First-principles data

scheelite lutetium orthovanadate, +1.5% shear deformation between [100] and [001]; r2SCAN (remark: without LO-TO splitting); ω<sub>max</sub>(Γ): 843 cm-1; vs experiment: unstrained LuVO4 (I41/a): highest zone-centre phonon 830 cm⁻¹ (Raman)